DFT results

compound	symmetry	method	remark	formation enthalpy [eV atom⁻¹]	experiment
zinc orthotitanate	C2/m	SCAN+rVV10	doubtful: it includes the strain energy of another functional's geometry	-2.38	Zn2TiO4 (alloy, Fd-3m): formation enthalpy = -1652 kJ/mol, or -2.446 eV/atom (298.15 K, critical compilation of thermochemical measurements)
AlAu2Hf	P6_3/mmc	PBEsol	-	-0.53	-
Sn2CuBaGe	I4mm	TM	-	-0.47	-
PbTi5	Cmmm	HSE06	-	-0.07	-
Mg3Zn2CdCl6	C2/m	rVV10	doubtful: it includes the strain energy of another functional's geometry	-1.37	-
Hf2InN	R-3m	PBEsol	-	-1.10	-
Cd3ZnSb8	P1	r2SCAN	-	-0.07	-
PbAt2	P6_3mc	LDA+SOC	doubtful: it includes the strain energy of another functional's geometry	-0.31	-
InLuB2O6	R-3	r2SCAN+D3(BJ)-ATM	doubtful: it includes the strain energy of another functional's geometry	-2.83	-
SrMg3S4	Cmmm	r2SCAN	-	-1.78	-
ZrHf2S2Se4	C2/m	r2SCAN+rVV10	-	-1.66	-
HfSn2Te6	C2/m	r2SCAN+rVV10	-	-0.39	-
ZnRuY	P-6m2	LDA	-	-0.24	-
YLaK2O4	P2/m	PBEsol	-	-2.78	-
Y6SbAs3Se2	C2	HSE06	-	-1.85	-
Au4Cs4Se2TeS	Imm2	LDA	doubtful: it relaxed to a cell whose proportions differ from the given one's by over 8%	-0.69	-
Pb2W6GeP3	Cmm2	r2SCAN	-	0.23	-
Cd3Mg2SeTe4	R3m	r2SCAN	-	-0.79	-
Pd2PtZr	P4/mmm	PBEsol	-	-0.93	-
As2OSe2	P21	LDA	doubtful: it includes the strain energy of another functional's geometry	-0.47	-
Au3Na2KSbP	R3m	MS2	doubtful: it includes the strain energy of another functional's geometry	-0.37	-
SnAl2O5	Cmcm	r2SCAN	-	-2.67	-
Sn3S3Se2Te	R3	HSE06+D3(BJ)	-	-0.45	-
Ba3CaSe4	P4/mmm	RPA@r2SCAN	-	-2.30	-
Al4Y3Ge2	P-62m	PBEsol	-	-0.64	-
SnInO2	R-3m	SOGGA	-	-1.32	-
Sn2Ge2STeSe2	Pm	LDA	-	-0.26	-
CuRu3Si2	P4/mmm	PBEsol	-	-0.39	-
AlIn3PSb3	R3m	mBEEF	-	-0.23	-
AlGa2P2As	Imm2	rSCAN	doubtful: it includes the strain energy of another functional's geometry	-0.57	-
barium trisulfide	Aea2	PBEsol	-	-1.12	-
cobalt antimony sulfide	Pca2_1	PET-OMat-S+D3(BJ) (machine-learned potential)	-	-0.50	-